DFT results

LAK predicts that tetragonal Ru₂WTi (P4/mmm) has an average DOS within approximately ±0.2 eV of the Fermi level of 0.599 states/eV per atom and an average electron speed at the Fermi level of 5.036 10⁵ m/s.
PBEsol gives monoclinic Ti₂PbBaO₆ (Pm) ((001) biaxial strain, ε = -1%) a unit-cell parameter a of 3.903 Å, a b lattice parameter of 5.571 Å, a cell parameter along the c axis of 5.710 Å, a crystal density of 7.173 g/cm^3, an average nearest-neighbor distance of 2.030 Å and a minimum first-shell distance around Pb of 2.479 Å.
PBEsol predicts that monoclinic ordered CsAl₀.₅Ga₀.₅S₂ (C2) ((001) biaxial strain, ε = -2.4%) has a conduction-band effective mass of 0.37 m₀.
LDA predicts that orthorhombic WP₂ (Cmc2₁) (under uniaxial strain of +2.4% in the [100] direction) has an average DOS within approximately ±0.2 eV of the Fermi level of 0.193 states/eV per atom, a strain energy per atom of 7.297 meV per atom and an applied uniaxial stress (σ > 0 for tension) of 6.876 GPa.
r²SCAN predicts that wurtzite InSb (remark: without LO-TO splitting) has a maximum zone-center phonon frequency (no LO-TO splitting) of 176 cm⁻¹. Measurements on InSb (zinc blende, F-43m) find a highest zone-centre phonon of 180 cm⁻¹ (Raman spectroscopy).
PET-MAD-S 1.6 (machine-learned potential) gives cubic InAg₂Sc (Fm-3m) an average volume per atom of 19 Å^3/atom. Experiment gives it a volume of 18.97 Å³/atom (diffraction).
PBE predicts that an atomically thin sheet of VSe₂ (remark: doubtful) has an average DOS within approximately ±0.2 eV of the Fermi level of 0.476 states/eV per atom and a largest local spin magnetic moment μ_spin of 0.764 μB.
SevenNet-l3i5 (machine-learned potential) predicts that rhombohedral ZnTe (R3m) has a total energy per atom referenced to the wurtzite (B4) structure of -10.61 meV per atom.
LDA predicts that Heusler Ni2MnSn (Fm-3m) has a total magnetic moment per atom of 0.9 μ_B/atom. Experiment gives it a saturation moment per atom of 1.012 μB (saturation magnetisation).
LDA predicts that monoclinic AuCoSb₄ (C2/m) has an average DOS within approximately ±0.2 eV of the Fermi level of 0.588 states/eV per atom.
PBE+U gives CaNiZnF6 (P-31c) a unit-cell parameter a of 5.299 Å and a cell parameter along the c axis of 9.855 Å.
r2SCAN+D3(BJ) predicts that monoclinic ordered W₀.₅Mo₀.₅S₂ (Cm) ((100) biaxial strain, ε = -3.6%) has a harmonic mean of the directional hole effective masses of 0.886 m₀, a strain energy per atom of 47.34 meV per atom and a half-trace of the in-plane stress tensor (compression negative) of -12.29 GPa.